Computed values

At the G₀W₀@r²SCAN, with spin-orbit coupling where it matters, at 300 K level, cubic RaZrO3 in Pm-3m, No. 221 shows a G0W0 hole density-of-states effective mass of 6.98 mₑ.

At the r²SCANh level, Lu2W2O9 in Cmce (remark: without LO-TO splitting) shows a highest-frequency Γ mode without LO–TO splitting of 1018 1/cm.

According to r²SCAN+rVV10, triclinic SmHgW2O8 in P-1, No. 2 (remark: 4f levels left out) has a computed band gap Eg of 3.3 eV.

According to DFT (r2SCAN), α-LiAlO2 has a volume per atom of 8 Å^3/atom. As measured, LiAlO2 (P41212) has a volume of 10.43 Å³/atom (345 K, diffraction).

According to r²SCAN+rVV10, orthorhombic CsAgCdTeSe (110) in Pnma, No. 62 (remark: perhaps lowered by a distortion) has an E_surf of 0.4 J m-2.

At the r²SCANh level, monoclinic Cs2Hf3Ge3WO16 in Cm, No. 8 shows a computed minimum direct energy gap of 4.80 eV, a density of 4.36 g/cm³ and a decomposition energy (negative if stable) of 80 meV atom⁻¹.

According to DFT (r2SCAN), tetragonal Ti4VC4 in I4/m, No. 87 has a magnetization M of 0.0 μB/atom.

According to r²SCAN+rVV10, tetragonal InSnS2 (001) in P4/mmm, No. 123 has an E_surf of 0.1 J m-2.